PBE run on ErAgOS in I-4m2 finished: formation energy = -1.42 eV/atom
PBEsol run on CuGaO2 in Cmc21, at 5 GPa finished: lattice constant a = 3.120 Å, lattice constant b = 5.848 Å, lattice constant c = 9.604 Å, density = 6.265 g/cm³, mean distance to the nearest neighbour = 1.862 Å, shortest distance from O to its first shell of neighbours = 1.821 Å [observed: CuGaO2 (R-3m) at ambient pressure: density 6.034 g/cm³ (X-ray)]
HSE06@PBE run on GeHfO4 in Cmmm, -0.8% uniaxial strain along [001] finished: calculated band gap = 3.21 eV
PBEsol run on In2GaAl3P6 in P-4m2, -3% biaxial strain in the (110) plane finished: lattice constant a = 3.958 Å, lattice constant c = 16.30 Å, density = 3.688 g/cm³, mean distance to the nearest neighbour = 2.377 Å, shortest distance from Ga to its first shell of neighbours = 2.364 Å, longest distance from Ga to its first shell of neighbours = 2.364 Å
MACE-MPA-0 (machine-learned potential) run on Ca2AuAlO4 in P4/mmm (remark: without LO-TO splitting) finished: highest zone-center phonon = 687 cm-1
PBEsol run on YBaCuFeO5 in P4mm, +1.2% isotropic strain within the (001) plane finished: volume = 12.6 Å³/atom
PBEsol run on MnFe6Pd in P4/mmm finished: density = 8.848 g/cm³, mean distance to the nearest neighbour = 2.452 Å, lattice constant a = 4.031 Å, lattice constant c = 5.735 Å, mean distance from the Pd site to its 8 nearest neighbours = 2.517 Å
LDA run on cubic ReO3, relaxed from Im-3 finished: volume = 13.2 Å³/atom [observed: volume 13.02 Å³/atom (diffraction)]